First-principles data

Crystal, Symmetry, System, Functional, Calculated minimum direct band gap [eV], expt.
GaAlAs2, P3m1, -0.8% biaxial strain in the (0001) plane, HSEsol, 1.566, -
PbCdTe2, P3m1, at 1 GPa, HSE06, 1.842, -
KLiZrN2, P-4m2, -, PBE, 2.528, -
GaYN₂, #156, -, HSE06, 2.353, -
clinopyroxene MgGeO₃, #15, -, PBE, 2.643, "MgGeO3 (Pbca): optical gap = 5.68 eV (polycrystal, 295 K, diffuse reflectance)"
zinc-blende AlSb, -, pressure: 4.5 GPa, r2SCAN, 2.674, "AlSb (zincblende, F-43m) at ambient pressure: smallest direct gap = 2.39 eV (0 K)"
In₂AlP₂Sb, #119, same cell size and shape as In₂AlAs₂Sb, HSE06, 0.553, -
ordered Hf₀.₇₅Zr₀.₂₅O₂, #115, "biaxial ε∥ = -2.4%, (001) plane", GW (G0W0 from PBE), 6.114, -
6H-SiC, P63mc, -, GFN1-xTB (tight binding), 2.961, "SiC (3C, F-43m): smallest direct gap = 6.0 eV (298 K)"
In3GaP4, P-43m, -, B3LYP, 1.769, "In0.75Ga0.25P (P63mc): band gap = 1.6 eV (nanostructure, 10 K, photoluminescence assigned to band-to-band emission)"
ordered Mg₀.₅Cd₀.₂₅Zn₀.₂₅O, #156, under +4.5% shear between [11̄00] and [0001], PBE0@PBE, 3.131, -
ordered YBiSe₁.₅Te₁.₅, #8, "(100) in-plane biaxial strain of -4.5%, no out-of-plane cell relaxation", vdW-DF-C09, 0.905, -
GaAl₂N₃, #8, -, LDA, 3.276, "GaAl2N3 (alloy, P63mc): band gap = 4.87 eV (film, optical transmittance and reflectance)"
Ca₂OsH₆, #225, -, HSE06, 4.073, -
CdZn₂S₃, #156, -, r2SCAN, 1.939, -
GeSi₅, #8, "(001) in-plane biaxial strain of +2.4%, no out-of-plane cell relaxation", PBE0@PBE, 1.675, -